Computed values

- brookite TiO2 (space group Pbca): HSE mean atomic volume 11 Å^3/atom; vs experiment: volume 10.72 Å³/atom (diffraction)
- monoclinic TiV9O10 (space group #15): r2SCAN+U ΔHf -2.2 eV atom⁻¹